Crystal, Symmetry, Method, Remark, Formation energy [eV per atom], measured
AgBiO2, "R-3m, #166", LDA, doubtful: it includes the strain energy of another functional's geometry, -0.75, -
LuAsO3, "R-3c, #167", LDA, doubtful: it includes the strain energy of another functional's geometry, -2.25, -
LaPt5, "P6/mmm, #191", revPBE, -, -0.75, -
In2AlP3, I-4m2, LDA, doubtful: it includes the strain energy of another functional's geometry, -0.33, -
CaGaGeH, P3m1, GGA-PBEsol, -, -0.49, -
PtCuAl2, P4/mmm, GGA-PBE, -, -0.60, -
RuPtAgTi, F-43m, PET-OMAD-S (machine-learned potential), -, -0.20, -
Na2Li, "I4/mcm, #140", PBEsol+D3(BJ), -, 0.06, -
HfAu2Zn, "Fm-3m, #225", LDA, -, -0.51, -
WMoN2, "P3m1, #156", r²SCAN, -, -0.17, -
SrAg2Si2, "I4/mmm, #139", LDA, -, -0.38, -
CdAuSn, "P6_3/mmc, #194", LDA, doubtful: it includes the strain energy of another functional's geometry, -0.01, -
NiRu2Ga3, "P-3m1, #164", GGA-PBE, doubtful: it includes the strain energy of another functional's geometry, -0.33, -
Al3P2As, "I-4m2, #119", PET-OMat-S (machine-learned potential), -, -0.57, -
TiVCN, "P3m1, #156", GGA-PBEsol, -, -1.05, -
VWCP, R3m, r²SCAN, -, -0.34, -
Zr2NbB6, "R-3m, #166", PET-OMAD-S (machine-learned potential), -, -1.00, -
Rb4BrF3, "Pm-3m, #221", GGA-PBE, -, -2.32, -
dolomite (CaMgC2O6), -, GGA-PBE, -, -2.17, "formation enthalpy -558.8 kcal/mol, or -2.423 eV/atom (298 K)"
NbTiN2, "P-6m2, #187", r²SCAN, -, -1.57, -
zinc-blende cadmium sulfide, "F-43m, #216", revPBE+D3(BJ), -, -0.72, "formation enthalpy -148 kJ/mol (give or take 0.022, at 298 K, by oxide melt solution calorimetry)"
Mo3Ag, "Pm-3n, #223", r²SCAN, -, 0.43, -
TiRuRhAl, P4mm, r²SCAN, -, -1.00, -
Al3GaP4, "P-43m, #215", GGA-PBEsol, -, -0.53, -
HfZr3N4, "I4/mmm, #139", GGA-PBE, -, -1.76, -
MoCoRhCu, "I-4m2, #119", GGA-PBE, doubtful: it includes the strain energy of another functional's geometry, 0.09, -
ScInN2, P-4m2, PET-OMat-S (machine-learned potential), -, -0.81, -
AuBaAs, "P-6m2, #187", SevenNet-0 (machine-learned potential), -, -0.96, -
ZrRuPtSi2, "I-4m2, #119", PET-OMat-S (machine-learned potential), -, -0.86, -
Ti2CAs, "R-3m, #166", r²SCAN, -, -0.96, -
LuHgSn, F-43m, GGA-PBEsol, -, -0.31, -
AuPd2In, "P3m1, #156", GGA-PBEsol, -, -0.06, -